1. Zn2SiO4 [I-42d], Sn substituting for Zn, 1 in 8: DD-RSH-CAM theoretical widest gap near the Fermi level 4.328 eV, theoretical gap between filled and empty levels 4.328 eV [measured: undoped Zn2SiO4 (willemite, R-3): band gap 5.4 eV]
2. Sn2GeSeTe2 [P3m1, #156], P_Se defect (next to 6 Sn), 1 out of 6: HSE06 theoretical widest gap near the Fermi level 0.363 eV, theoretical gap between filled and empty levels 0.000 eV
3. MgCd5Se4Te2 [P3m1, #156], P_Se defect (site 3 of 4), 1 out of 12: PBEsol theoretical widest gap near the Fermi level 0.491 eV, theoretical gap between filled and empty levels 0.000 eV
4. Ba2SrB2O6 [C2/m]: HSE06 theoretical widest gap near the Fermi level 5.345 eV, theoretical gap between filled and empty levels 5.345 eV
5. Cd2BiAsO6 [Cmc21, #36]: evGW0@r²SCAN theoretical widest gap near the Fermi level 4.043 eV, theoretical gap between filled and empty levels 4.043 eV
6. MnGeCl4 [C2/m, #12], Ge_Mn⁰ defect, 36-atom host supercell: HSE06 theoretical widest gap near the Fermi level 3.948 eV, theoretical gap between filled and empty levels 3.948 eV, net spin moment of the cell 25 μB, largest spin moment on one atom 4.583 μB
7. Ga2SSeTe [Cm, #8], Bi_Se defect, 1 out of 6: LDA theoretical widest gap near the Fermi level 0.550 eV, theoretical gap between filled and empty levels 0.000 eV
8. MgZn6S3Te4 [Cm, #8], As_Te defect (site 3 of 4), 1 out of 12: HSE06 theoretical widest gap near the Fermi level 1.724 eV, theoretical gap between filled and empty levels 0.000 eV
9. AgI [P63mc, #186], V_Ag⁰ defect (site 2 of 2), 32-atom host supercell: HSE06+D3(BJ) theoretical widest gap near the Fermi level 2.554 eV, theoretical gap between filled and empty levels 0.000 eV [measured: undoped AgI (phase not stated): band gap 2.8 eV (direct)]
10. MgZn7O8 [Cm, #8], V_Zn⁰ defect (site 3 of 7), 32-atom host supercell: HSE06 theoretical widest gap near the Fermi level 1.893 eV, theoretical gap between filled and empty levels 0.312 eV, net spin moment of the cell 2 μB, largest spin moment on one atom 0.509 μB
11. BeTe [F-43m], Si substituting for Te, 1 in 27: SOGGA11-X theoretical widest gap near the Fermi level 1.875 eV, largest spin moment on one atom 0.351 μB [measured: undoped BeTe (zincblende, F-43m): band gap 2.7 eV]
12. Fr2RbGaF6 [Fm-3m, #225]: HISS theoretical widest gap near the Fermi level 9.052 eV, theoretical gap between filled and empty levels 9.052 eV
13. SrPd2S4 [P21/m, #11], S_Pd⁰ defect (site 1 of 2), 28-atom host supercell: LDA theoretical widest gap near the Fermi level 0.606 eV, theoretical gap between filled and empty levels 0.606 eV
14. ScAg2ZnF7 [Imm2], Cd substituting for Zn, 1 in 4: PBEsol theoretical widest gap near the Fermi level 1.698 eV, theoretical gap between filled and empty levels 1.698 eV
15. akimotoite (MgSiO3), Cr_Si defect, 1 out of 8: mBEEF theoretical widest gap near the Fermi level 2.821 eV, theoretical gap between filled and empty levels 0.000 eV [measured: undoped MgSiO3 (enstatite, Pbca): band gap 8.8 eV (300 K, normal-incidence specular reflectance)]
16. Li2ClBr [P-4m2, #115], V_Br⁰ defect, 32-atom host supercell: MGGAC theoretical widest gap near the Fermi level 3.895 eV, theoretical gap between filled and empty levels 1.776 eV